DFT results

According to SevenNet-0 (machine-learned potential), Mg2ZnBN3 (P6_3/mmc) has a shear modulus (Hill average) of 40.30 GPa, a Young's modulus (Hill average) of 107.3 GPa, an elastic constant C11 of 165.2 GPa, an elastic constant C12 of 88.07 GPa, an elastic constant C13 of 61.25 GPa and an elastic constant C33 of 205.4 GPa.
According to PBEsol+U+SOC, EuPdGe3 (I4mm) (at the lattice parameters of EuNiGe3) has a density of states within about 0.2 eV of the Fermi level of 0.314 states/eV per atom, a largest spin moment on one atom of 6.667 μB and a largest orbital moment on one atom, in size of 0.057 μB.
At the DFT-HSE06 level, PtRhIn2 (P4/mmm) (remark: without LO-TO splitting) shows a top optical phonon of 190 cm⁻¹.
According to r2SCAN+D3(BJ)-ATM, ordered MgS0.8Te0.2 (I-4m2) (-2% (001) biaxial strain) has a volume of 24 Å³ per atom.
According to DFT-r2SCAN, Pd2AuIn (P4/mmm) has an elastic Debye temperature of 272.2 K.
At the PET-OMat-S (machine-learned potential) level, ordered Ga0.75Al0.25P0.75Sb0.25 (R3m) (at the lattice parameters of Ga3AlP3As) shows a lowest optical phonon at the zone centre (negative if imaginary) of 40.26 cm⁻¹.
At the MACE-MPA-0 (machine-learned potential) level, TiZn2Si (P4/mmm) (-2% (001) biaxial strain) shows a lowest optical phonon at the zone centre (negative if imaginary) of 138.1 cm⁻¹.
At the BLYP level, Sr2ZnTeO6 (C2/m) shows a calculated band gap of 1.7 eV. In the lab, Sr2ZnTeO6 (C2/m) shows a band gap of 4.14 eV (powder, 298 K, diffuse reflectance).
According to DFT-r2SCAN, Cs3RbTlBr5 (P1) has a transverse speed of sound in a polycrystal of 1.173 km/s and an elastic Debye temperature of 109.7 K.
According to MACE-MPA-0+D3(BJ) (machine-learned potential), antimonselite (Sb2Se3) (+2% uniaxial deformation along [001]) has a volume of 28 Å³ per atom. As measured, unstrained Sb2Se3 (Pnma) has a volume of 27.09 Å³/atom (diffraction).
According to DFT-PBEsol, ordered Mg0.25Cd0.75Se0.5Te0.5 (Cmm2) has a volume of 31 Å³ per atom.
At the rMS-RPBEl level, HfSn3O8 (P-4m2) (uniaxial strain ∥ [001]: -1.5%, transverse dimensions constant) shows an energy relative to the unstrained cell of 2.673 meV/atom and a uniaxial stress, positive in tension of -3.177 GPa.
At the PET-OMat-S+D3(BJ) (machine-learned potential) level, Ba2HfPdO6 (Fm-3m) (remark: without LO-TO splitting) shows a top optical phonon of 731 cm⁻¹.
According to DFT-HSE06, Ca5B3O9F (Cm) (external pressure of 8 GPa) has a calculated smallest direct gap of 6.476 eV.
At the PET-MAD-S 1.6 (machine-learned potential) level, ordered Mg0.5Zn0.5Se0.5S0.5 (I4_1md) (remark: without LO-TO splitting) shows a top optical phonon of 289 cm⁻¹.
At the DFT-r2SCAN level, ZrNi2Si2 (I4/mmm) (external pressure of 10 GPa) (remark: without LO-TO splitting) shows a top optical phonon of 538 cm⁻¹.
According to optPBE-vdW, LuPd2Sn (Fm-3m) has a volume of 19 Å³ per atom. Experimentally, it has a volume of 18.34 Å³/atom (diffraction).
According to PET-MAD-S 1.6 (machine-learned potential), LaYPt2 (Amm2) has a lowest optical phonon at the zone centre (negative if imaginary) of 62.20 cm⁻¹.
According to DFT-PBEsol, ordered Ti4FeZn0.5Cd0.5 (I4/mmm) (+1.5% uniaxial deformation along [001]) (remark: without LO-TO splitting) has a top optical phonon of 337 cm⁻¹.
At the DFT-r2SCAN level, ordered AgCdInTe0.5Se2.5 (P1) (at the lattice parameters of Ag2Zn2In2TeSe5) (remark: without LO-TO splitting) shows a top optical phonon of 241 cm⁻¹.
At the rigid-ion Morse (force field) level, MgSn2O5 (Cmcm) shows a volume of 13 Å³ per atom.
According to PBEsol+SOC, Lu4Ir2AgAuC2 (I4/mmm) has a volume of 18 Å³ per atom.
According to DFT-PBEsol, Sc2InYN4 (R-3m) (remark: without LO-TO splitting) has a top optical phonon of 609 cm⁻¹.
At the LDA (VWN) level, SnGe2Si5 (I-42m) shows a calculated smallest direct gap of 0.408 eV.